First-principles data

Zr3SiO8 in I-42m, O interstitial (O_i) / HSE06 / (+2/+1) CTL above the VBM 0.37 eV
WCr2F8 in P-1 / r²SCAN+U / Cr RMS displacement per axis at 298 K 0.096 Å / W RMS displacement per axis at 298 K 0.089 Å / F RMS displacement per axis at 298 K 0.128 Å
GaMgLa in P-62m, neutral La monovacancy (V_La), under lanthanum-rich conditions / r2SCAN (remark: ends as Mg on La's site beside a vacancy of Mg) / formation enthalpy 2.79 eV
monazite-type cerium phosphate / SCAN / μ_spin(Ce) 0.95 μ_B
Na2CaP4O12 in P4/nbm, at 300 K / r2SCAN / four-phonon percentage of the total scattering rate of heat-carrying phonons 20
LiI in Fm-3m / LAK / isotropic shear modulus 11.6 GPa / E_iso 29.2 GPa / Poisson's ratio of a randomly oriented polycrystal 0.259 / elastic modulus C11 30.6 GPa / elastic modulus C12 15.0 GPa / elastic modulus C13 15.0 GPa [measured: shear modulus 10.89 GPa (NaCl structure, polycrystal, 298 K, Voigt-Reuss-Hill average of single-crystal constants, from single-crystal elastic constants), Young's modulus 27.45 GPa (NaCl structure, polycrystal, 298 K, Voigt-Reuss-Hill average of single-crystal constants, from single-crystal elastic constants), Poisson's ratio 0.262 (NaCl structure, polycrystal, 298 K, Voigt-Reuss-Hill average of single-crystal constants, from single-crystal elastic constants), C11 28.5 GPa (NaCl type, 298 K, adiabatic), C12 14 GPa (NaCl type, 298 K, adiabatic)]
AlYF6 in Fm-3m, Si dopant on an Al site (Si_Al), under the most favorable growth conditions for the defect / r²SCAN with HSE06 band edges / E_form (EF at midgap) -1.01 eV
tetragonal SrTiO3 in I4/mcm / GW (G0W0@r²SCAN) / calculated band gap 3.50 eV [measured: band gap 3.22 eV (perovskite, single crystal, 8 K, photoluminescence)]
CuAu-ordered copper indium telluride / GW (G0W0@r²SCAN) / calculated direct gap Eg^dir 0.83 eV / calculated band gap including spin-orbit coupling 0.66 eV / calculated lowest direct bandgap including spin-orbit interaction 0.66 eV [measured: CuInTe2 (I-42d): band gap 0.95 eV; CuInTe2 (I-42d): band gap 0.96 eV]
RuFeCaAs2 in I-4m2 / r²SCAN+SOC / orbital magnetic moment of iron with spins along [1 −1 0] 0.070 μ_B / orbital magnetic moment of ruthenium with spins along [1 −1 0] 0.015 μ_B / orbital magnetic moment of iron with spins along [110] 0.073 μ_B / orbital magnetic moment of ruthenium with spins along [110] 0.000 μ_B
PtOsZr2Sb2 in I-42d / r2SCAN / Os NQCC (absolute value) 23.0 MHz / maximum osmium nuclear quadrupole resonance (NQR) frequency 11.5 MHz
Pd14CuIn in Amm2 / r²SCAN+SOC / MAE per unit volume 0.023 MJ/m³ / anisotropy energy E_ani 0.0029 meV per magnetic atom
IrCo2Hf3 in P4/mmm / r2SCAN / Ir NQCC (absolute value) 300 MHz / maximum iridium nuclear quadrupole resonance (NQR) frequency 150 MHz
GaIn4Mg in Pmmm / r2SCAN / E above hull 58 meV atom⁻¹
Na3As (sodium arsenide) in P6_3/mmc, N dopant on an As site (N_As) / HSE06 / (+1/0) CTL above the VBM 0.33 eV / (+1/0) CTL below the CBM 0.41 eV
IrRh4 in I4/m, recoil-free γ-ray resonance absorption by iridium-193 / r2SCAN / Ir Mössbauer ΔEQ 0.15 mm/s / electric field gradient Vzz at Ir 0.99 ×10²¹ V/m² / η of the EFG at Ir 0.00
Au6ZrHf2 in C2/m / r2SCAN / electric field gradient Vzz at Hf 9.71 ×10²¹ V/m² / Hf NQCC (absolute value) 792 MHz / maximum hafnium nuclear quadrupole resonance (NQR) frequency 169 MHz
Cr3CuO8 in C2/m / r²SCAN+U shifted to the HSE06 gap / refractive index for 589 nm light polarised at an angle of 38° to the a-axis 2.32 / refractive index for 589 nm light polarised parallel to the b-axis 2.55 / refractive index (589 nm, 35° from c) 2.63
TiScSbO6 in P-31c, W dopant on a Sb site (W_Sb) / r²SCAN with HSE06 band edges / (+1/0) CTL above the VBM 3.61 eV / (+1/0) CTL below the CBM 0.83 eV
WTe2 (tungsten ditelluride) in Pmn2_1 / r²SCAN+SOC (remark: The undoped crystal's own electrons and holes change the coefficient by 10 μV/K or more up to 10²⁰ per cm³ at 300 K, up to 10²¹ at 600 K and up to 10²¹ at 900 K, and the second set's often at heavier doping and lower temperature too. Those values, of which some even have their sign reversed, hang on the overlap, and on giving electrons and holes the same relaxation time. r2SCAN can close a real gap) / intrinsic c-axis thermopower at 600 K -7 uV/K / intrinsic c-axis thermopower at 900 K 0 uV/K
Al2CuPt2CoTi2 in P-4m2 / r²SCAN+SOC / MAE per unit volume 0.19 MJ/m³ / anisotropy energy E_ani 0.13 meV per magnetic atom
Pu4C2Cl5 in Immm / r2SCAN / net magnetization 0.99 μB per atom
MnBaSe2 in P2_1/c / r²SCAN+SOC / orbital moment μL of Mn for spins parallel to [1 0 0.94] 0.017 μ_B / orbital moment μL of Mn for spins parallel to [−0.93 0 1] 0.015 μ_B
nevskite (BiSe) in P-3m1 / HSE06+SOC / intrinsic c-axis thermopower at 300 K 22 uV/K / intrinsic c-axis thermopower at 600 K -100 uV/K / intrinsic c-axis thermopower at 900 K -203 uV/K